Within DFT-r2SCAN, Ga substituting for Si (site 1 of 2) in 4H-SiC (space group P63mc) (1 in 16) is found to have a computed widest gap near the Fermi level of 2.305 eV and a computed gap between filled and empty levels of 0.000 eV. In the lab, undoped SiC (4H, P63mc) shows a band gap of 3.2 eV (scanning tunnelling spectroscopy). copper indium oxide (space group No. 194) (with -3.6% equibiaxial strain applied parallel to (0001)) was studied in DFT-PBEsol, where its computed widest gap near the Fermi level equals 0.335 eV and its computed gap between filled and empty levels equals 0.335 eV. A neutral S-on-Se antisite in CdMgSSe (space group No. 160) (periodic cell with 28 atoms) was studied in mBJ, where its computed widest gap near the Fermi level equals 3.007 eV and its computed gap between filled and empty levels equals 3.007 eV. Within HSE03, Ga-site Ge in Cd2GaTaP4 (space group No. 25) (1-in-4 replacement) (remark: doubtful: the moment doesn't fit the electron count, so bands are partly filled on this k-mesh) is found to have a computed widest gap near the Fermi level of 0.236 eV, a computed gap between filled and empty levels of 0.000 eV, a net spin moment of the cell of 0.750 μB and a largest spin moment on one atom of 0.139 μB. Within DFT-PBE, S-site Sb (site 4 of 5) in Ba4Se3S5 (space group No. 1) (1-in-15 replacement) (remark: doubtful) is found to have a computed widest gap near the Fermi level of 0.393 eV. Within HSE06@PBE, a neutral Te-on-Se antisite in Pb4S2SeTe (space group No. 10) (periodic cell with 32 atoms) is found to have a computed widest gap near the Fermi level of 0.687 eV and a computed gap between filled and empty levels of 0.687 eV. A neutral Se-on-S antisite (site 2 of 3) in Sn2PtS3Se3 (space group No. 8) (periodic cell with 36 atoms) was studied in PBE0, where its computed widest gap near the Fermi level equals 2.528 eV and its computed gap between filled and empty levels equals 2.528 eV. Within r2SCAN+rVV10, Ca2SrMgSi2 (space group P21/c) is found to have a computed widest gap near the Fermi level of 0.279 eV and a computed gap between filled and empty levels of 0.279 eV. Within DFT-PBE, a neutral H interstitial defect in Li5SbO5 (space group No. 12) (periodic cell with 44 atoms) (remark: doubtful: the moment doesn't fit the electron count, so bands are partly filled on this k-mesh) is found to have a computed widest gap near the Fermi level of 2.714 eV and a computed gap between filled and empty levels of 0.000 eV. Within DFT-PBE, Sr-site Bi in strontium titanium oxide (space group No. 123) (biaxial ε∥ = +1% on (001), doping level 1/6) is found to have a computed widest gap near the Fermi level of 2.077 eV and a computed gap between filled and empty levels of 0.000 eV. Measurements on undoped SrTiO3 (perovskite) find a band gap of 3.2 eV (indirect, approximate). GaAl2As2P (space group No. 156) was studied in DFT-PBEsol, where its computed widest gap near the Fermi level equals 1.171 eV and its computed gap between filled and empty levels equals 1.171 eV. Within DFT-r2SCAN, O-site Cl in MgZnO2 (space group No. 166) (1-in-14 replacement) is found to have a computed widest gap near the Fermi level of 3.068 eV and a computed gap between filled and empty levels of 0.000 eV. In the lab, MgZnO2 (alloy, P63mc) shows a band gap of 4.5 eV (film). InGa2AlO6 (space group No. 146) was studied in DFT-PBE, where its computed widest gap near the Fermi level equals 2.363 eV and its computed gap between filled and empty levels equals 2.363 eV. A neutral Al monovacancy in ScBi2AlO6 (space group No. 146) (periodic cell with 40 atoms) was studied in vdW-DF-cx (remark: doubtful: the moment doesn't fit the electron count, so bands are partly filled on this k-mesh), where its computed widest gap near the Fermi level equals 2.247 eV and its computed gap between filled and empty levels equals 0.000 eV. Within HSE06@PBE, Sb-site As (site 4 of 8) in In3Al5Sb8 (space group No. 6) (1-in-16 replacement) is found to have a computed widest gap near the Fermi level of 0.836 eV and a computed gap between filled and empty levels of 0.836 eV. RbNaH2O2 (space group No. 6) was studied in revPBE+D3(BJ), where its computed widest gap near the Fermi level equals 2.767 eV and its computed gap between filled and empty levels equals 2.767 eV. Pt substituting for Pd in PdF4 (space group I41md) (1 in 6) was studied in HSE06@PBE, where its computed widest gap near the Fermi level equals 2.378 eV and its computed gap between filled and empty levels equals 2.378 eV. Within r2SCANh, O-site N in lithia (space group No. 166) (+2% equibiaxial strain parallel to (111), N doping level 12.5%) is found to have a computed widest gap near the Fermi level of 4.220 eV, a computed gap between filled and empty levels of 0.000 eV, a net spin moment of the cell of 1 μB and a largest spin moment on one atom of 0.576 μB. As measured, undoped Li2O (Fm-3m) has an optical gap of 6.6 eV (optical absorption). Within mBJ, YSc2Al3N6 (space group C2) is found to have a computed widest gap near the Fermi level of 1.872 eV and a computed gap between filled and empty levels of 1.872 eV. Within r2SCANh, GeSSe (space group No. 5) is found to have a computed widest gap near the Fermi level of 2.551 eV and a computed gap between filled and empty levels of 2.551 eV. Within DFT-PBE, neutral interstitial Tl in thallium arsenic selenide (space group No. 160) (periodic cell with 28 atoms) is found to have a computed widest gap near the Fermi level of 0.836 eV and a computed gap between filled and empty levels of 0.000 eV. When undoped Tl3AsSe3 (R3m) is measured, the band gap is 1.3 eV. Within DFT (LDA), Mn-site Cd in manganese thiophosphate (space group No. 12) (1-in-6 replacement) is found to have a computed widest gap near the Fermi level of 0.814 eV and a computed gap between filled and empty levels of 0.814 eV. In experiments on undoped MnPS3 (layered MPS3 structure, C2/m), the band gap is 2.94 eV (5 K, optical). Within DFT (LDA), K4ZnPAs (space group No. 160) is found to have a computed widest gap near the Fermi level of 0.700 eV and a computed gap between filled and empty levels of 0.700 eV. A neutral Pb vacancy in tetragonal PbTiO3 (space group P4mm) (under +2% of biaxial strain in the (001) plane, 40-atom cell) was studied in AM05, where its computed widest gap near the Fermi level equals 1.834 eV and its computed gap between filled and empty levels equals 0.000 eV. Within DFT-PBEsol, a neutral O monovacancy (4-fold site) in hexagonal lanthanum(III) oxide (space group No. 164) (periodic cell with 30 atoms) is found to have a computed widest gap near the Fermi level of 3.071 eV and a computed gap between filled and empty levels of 0.456 eV. In the lab, undoped La2O3 (P-3m1) shows a band gap of 5.4 eV (single crystal, optical absorption edge). Within DFT (LDA), P-site C (site 3 of 3) in Al2PAs (space group No. 156) (1-in-12 replacement) is found to have a computed widest gap near the Fermi level of 1.099 eV and a computed gap between filled and empty levels of 0.000 eV. Within PBE0, O-site N (site 3 of 5) in Sc4Y2O9 (space group No. 146) (5.56% N-doped) (remark: doubtful) is found to have a computed widest gap near the Fermi level of 3.462 eV. Within HSE06@PBE, a neutral Zn-on-Cd antisite in CdZn3O4 (space group P3m1) (32-atom cell) is found to have a computed widest gap near the Fermi level of 2.007 eV and a computed gap between filled and empty levels of 2.007 eV. As measured, CdZn3O4 (alloy, P63mc) has a band gap of 2.46 eV (film, near-band-edge luminescence). Within DFT-HSE06, HgZn2SeTe2 (space group No. 8) (at a (10-10) biaxial strain of +4.5%, indices referred to the ordered structure's axes) is found to have a computed widest gap near the Fermi level of 0.602 eV and a computed gap between filled and empty levels of 0.602 eV. Within DFT-PBE, GeSi2N4 (space group No. 160) is found to have a computed widest gap near the Fermi level of 2.538 eV and a computed gap between filled and empty levels of 2.538 eV. A neutral Al monovacancy (site 2 of 2) in InGaAl2N4 (space group No. 6) (periodic cell with 32 atoms) was studied in HSE06@PBE, where its computed widest gap near the Fermi level equals 1.386 eV, its computed gap between filled and empty levels equals 0.840 eV, its net spin moment of the cell equals 2.999 μB and its largest spin moment on one atom equals 0.228 μB. Within DFT-r2SCAN, InGa2N3 (space group No. 186) is found to have a computed widest gap near the Fermi level of 0.922 eV and a computed gap between filled and empty levels of 0.922 eV.